formula & symmetry & method & theoretical band gap [eV] & observed \\
\hline
In6Se7 & P21/m & HSE & 0.5 & band gap = 0.34 eV (monoclinic, In6Te7 type, indirect) \\
Se$_{4}$Sn$_{3}$Sr & Pm & HSEsol & 0.8 & - \\
ZnPt3O6 & Cmmm & HSE & 1.2 & - \\
Ta2Pd3Se8 & Pbam & HSE & 1.1 & - \\
CuGaSSe & Cc & HSE & 1.7 & CuGaSSe (I-42d): optical gap = 1.92 eV (absorption) \\
alpha-GeSe & - & HSE & 1.4 & band gap = 1.2 eV (optical) \\
Hg$_{2}$O$_{4}$Pb & C2/m & HSE & 1.0 & - \\
GeInSe$_{3}$ & R$\bar{3}$ & HSE & 1.7 & - \\
O$_{12}$S$_{3}$Sc$_{2}$ & R$\bar{3}$c & r²SCAN & 5.1 & - \\
Li$_{2}$O$_{3}$Pb & C2/c & HSE & 3.1 & - \\
OS$_{2}$Sb$_{2}$ & P4/nmm & G0W0 with spin-orbit coupling & 0.2 & - \\
Al$_{4}$ScV$_{2}$ & I4/mmm & r²SCAN & 0.0 & - \\
SnB4O7 & Pmn21 & HSE & 4.8 & - \\
Mg2ZnGa3 & Cmcm & r²SCAN & 0.0 & - \\
BeHg$_{3}$Se$_{4}$ & I$\bar{4}$2m & HSEsol & 0.8 & - \\
As$_{2}$MgO$_{8}$Zn$_{2}$ & P2$_{1}$/c & HSE & 4.9 & - \\
GeSiTe$_{3}$ & R3 & HSE & 1.3 & - \\
Cu$_{3}$PSe$_{4}$ & I$\bar{4}$2m & HSE & 1.0 & Cu3PSe4 (Pmn21): band gap = 1.35 eV (optical band gap) \\
Ba$_{3}$O$_{4}$Pt & I4/mmm & HSE & 3.0 & - \\
CuHfRbSe$_{3}$ & Cmcm & HSE & 1.2 & band gap = 1.2 eV (powder, diffuse reflectance) \\
scheelite-type BaMoO$_{4}$ & - & G0W0 with spin-orbit coupling & 6.6 & optical gap = 4.5 eV (scheelite, powder, ball-milled 5 h at 500 rpm, crystallite size 24 nm, UV-Vis absorption) \\
Ba$_{6}$In$_{2}$O & P2$_{1}$/c & HSE & 0.0 & - \\
chalcopyrite As$_{2}$MgSn & - & DD-r2SCANH with spin-orbit coupling & 1.3 & - \\
B$_{3}$LiS$_{6}$Sr & Cc & DD-r2SCANH with spin-orbit coupling & 4.7 & - \\